At the r²SCAN+rVV10 level, SiSn (R3m) shows a volume per atom of 27.0 Å^3/atom. At the DFT-LDA level, Pb2TiSnO6 (#123) shows a volume per atom of 12.5 Å^3/atom. According to PBE+U, Eu2PdIn8 (P4/mmm) has a volume per atom of 26.1 Å^3/atom. At the GFN1-xTB (tight binding) level, GeSi3 (P3m1) (+2% biaxial strain in the (10-10) plane) shows a volume per atom of 23.2 Å^3/atom. At the MACE-MPA-0+D3(BJ) (machine-learned potential) level, WMoSe4 (#51) (+1% biaxial strain in the (100) plane) shows a volume per atom of 20.9 Å^3/atom. According to PET-MAD-S 1.6 (machine-learned potential), rock-salt CsCl (Fm-3m) has a volume per atom of 42.7 Å^3/atom. When it is measured, the volume is 43.24 Å³/atom (diffraction). According to DFT-LDA, AuAlO2 (#107) (at 8 GPa) has a volume per atom of 12.8 Å^3/atom. According to MACE-MPA-0 (machine-learned potential), LaAl2 (#65) has a volume per atom of 23.5 Å^3/atom. At the DFT-LDA level, vacancy-ordered double perovskite Cs2SnBr6 shows a volume per atom of 32.1 Å^3/atom. At the DFT-LDA level, ZrTaCN (#160) shows a volume per atom of 11.3 Å^3/atom. At the DFT (r2SCAN) level, AgCu2Al (#160) shows a volume per atom of 13.7 Å^3/atom. At the DFT (PBEsol) level, beta-Cu2P2O7 (C2/m) (at 12 GPa) shows a volume per atom of 10.0 Å^3/atom. When Cu2P2O7 (C2/m) at ambient pressure is measured, the volume is 10.91 Å³/atom (diffraction). According to MACE-MPA-0 (machine-learned potential), SnPb5 (I-4m2) (at 1 GPa) has a volume per atom of 40.0 Å^3/atom. According to PET-OMAD-S (machine-learned potential), ZrSi5C6 (#156) has a volume per atom of 11.3 Å^3/atom. At the vdW-DF-C09 level, NbWC (#156) shows a volume per atom of 13.1 Å^3/atom. At the DFT (PBEsol) level, B5N2P3 (#44) (+3% biaxial strain in the (010) plane) shows a volume per atom of 9.6 Å^3/atom. At the rigid-ion Morse (force field) level, SnGeSi2O8 (Pmmm) shows a volume per atom of 9.5 Å^3/atom. At the DFT (PBE) level, Zr4CN3 (#65) (-0.75% biaxial strain in the (001) plane) shows a volume per atom of 12.3 Å^3/atom. According to r²SCAN+D3(BJ), cubic SrF2 (#225) has a volume per atom of 15.9 Å^3/atom. In the lab, SrF2 (Fm-3m) shows a volume of 15.54 Å³/atom (diffraction). At the DFT (PBEsol) level, B20 RuGe (-2% biaxial strain in the (111) plane) shows a volume per atom of 13.8 Å^3/atom. At the SevenNet-0+D3(BJ) (machine-learned potential) level, CdInAlO4 (R3m) (-2% uniaxial strain along [11-20]) shows a volume per atom of 12.4 Å^3/atom. According to WC, K2CdZnAs2 (P-6m2) has a volume per atom of 27.7 Å^3/atom. At the PET-OMat-S (machine-learned potential) level, CrC (#225) shows a volume per atom of 8.4 Å^3/atom. At the GFN1-xTB (tight binding) level, Si3Sn (#115) (+0.8% biaxial strain in the (001) plane) shows a volume per atom of 24.3 Å^3/atom. According to PET-OMAD-S (machine-learned potential), Ni3Sn (#194) has a volume per atom of 12.4 Å^3/atom. As measured, it has a volume of 12.89 Å³/atom (diffraction). At the PET-OMAD-S (machine-learned potential) level, Sn2Pb3Si3 (#6) (remark: doubtful: it relaxed to a cell whose proportions differ from the given one's by over 8%) shows a volume per atom of 30.5 Å^3/atom. At the DFT (PBE) level, nickeline (NiAs) (+2% biaxial strain in the (10-10) plane) shows a volume per atom of 14.9 Å^3/atom. When unstrained NiAs (P63/mmc) is measured, the volume is 14.07 Å³/atom (diffraction). According to EAM (force field), FeCoNi2 (#51) (-1.6% biaxial strain in the (001) plane) has a volume per atom of 10.9 Å^3/atom. According to DFT (PBEsol), CsCl-type AuLi (Pm-3m) (remark: doubtful) has a volume per atom of 14.6 Å^3/atom. According to DFT (PBEsol), CaCo2S4 (#227) has a volume per atom of 17.7 Å^3/atom. According to Tersoff (force field), 4H-SiC (#186) (+0.5% biaxial strain in the (10-10) plane) has a volume per atom of 10.2 Å^3/atom. As measured, unstrained SiC (R3m) has a volume of 10.36 Å³/atom (diffraction). At the DFT (PBEsol) level, PtPb3Se3Te (P4/mmm) shows a volume per atom of 26.1 Å^3/atom.